Simulation summary

KSbCuO3 (Imm2) / GGA-PBEsol / density: 5.509 g/cm³ / nearest-neighbor distance averaged over all atoms: 2.042 Å / cell length a: 3.506 Å / length of lattice vector b: 3.883 Å / lattice parameter c: 12.06 Å / d_avg (Sb site to first-shell neighbours): 2.030 Å
ruthenium diselenide (Pnnm, No. 58) / PBE+D3(BJ) / density: 7.905 g/cm³ / nearest-neighbor distance averaged over all atoms: 2.448 Å / cell length a: 4.862 Å / length of lattice vector b: 5.961 Å / lattice parameter c: 3.754 Å / shortest Ru nearest-neighbor distance: 2.448 Å; vs experiment: RuSe2 (pyrite, Pa-3): density = 8.25 g/cm³
NaCu3O2 (R-3m, No. 166) / GGA-PBEsol / density: 4.718 g/cm³ / nearest-neighbor distance averaged over all atoms: 1.888 Å / lattice parameter c: 8.312 Å / mean distance between the sodium site and the 2 closest atoms: 2.191 Å
Ba3HfZr2O9 (Cmmm, No. 65) / GGA-PBEsol / density: 6.970 g/cm³ / nearest-neighbor distance averaged over all atoms: 2.260 Å / cell length a: 5.906 Å / length of lattice vector b: 17.72 Å / lattice parameter c: 4.176 Å / d_avg (Ba site to first-shell neighbours): 2.953 Å
rock-salt NbC (Fm-3m) / LDA / density: 8.017 g/cm³ / nearest-neighbor distance averaged over all atoms: 2.215 Å / cell length a: 4.430 Å / mean distance between the niobium site and the 6 closest atoms: 2.215 Å; vs experiment: density = 7780 kg/m³ (298 K), a = 4.47 Å (face centered cubic)
MgCrO2 (R-3m, No. 166) / GGA-PBEsol (remark: not the ground state) / density: 4.979 g/cm³ / nearest-neighbor distance averaged over all atoms: 2.076 Å / cell length a: 2.927 Å / lattice parameter c: 14.61 Å / mean distance between the chromium site and the 6 closest atoms: 2.096 Å
CsLiNb2Se6 (R32) / GGA-PBE / density: 5.229 g/cm³ / nearest-neighbor distance averaged over all atoms: 2.658 Å / cell length a: 7.082 Å / lattice parameter c: 17.53 Å / mean distance between the cesium site and the 3 closest atoms: 3.323 Å
BaSrGa10 (P6/mmm) / GGA-PBEsol / density: 6.099 g/cm³ / nearest-neighbor distance averaged over all atoms: 2.806 Å / cell length a: 5.874 Å / lattice parameter c: 8.401 Å / d_avg (Ga site to first-shell neighbours): 2.779 Å
Rb2KNbO8 (I-42m, No. 121) / GGA-PBEsol / density: 3.744 g/cm³ / nearest-neighbor distance averaged over all atoms: 1.849 Å / cell length a: 7.011 Å / lattice parameter c: 7.777 Å / mean distance between the niobium site and the 8 closest atoms: 2.030 Å
CaZn2As2 (P-3m1, No. 164) / r²SCAN / density: 5.102 g/cm³ / nearest-neighbor distance averaged over all atoms: 2.614 Å / cell length a: 4.151 Å / lattice parameter c: 6.996 Å / mean distance between the zinc site and the 4 closest atoms: 2.536 Å; vs experiment: density = 5.06 g/cm³ (CaAl2Si2 type, X-ray density, X-ray diffraction), a = 4.162, c = 7.01 Å (diffraction)
RuNbMo2O10 (P4mm) / GGA-PBE / density: 4.715 g/cm³ / nearest-neighbor distance averaged over all atoms: 1.807 Å / cell length a: 7.009 Å / lattice parameter c: 3.914 Å / d_avg (Ru site to first-shell neighbours): 1.953 Å
Hg4PbSiP4 (Amm2, No. 38) / GGA-PBEsol (remark: doubtful: the cell's symmetry or starting geometry may have kept it from a lower structure) / density: 8.291 g/cm³ / nearest-neighbor distance averaged over all atoms: 2.471 Å / cell length a: 9.517 Å / length of lattice vector b: 3.220 Å / lattice parameter c: 15.18 Å / d_avg (Hg site to first-shell neighbours): 2.672 Å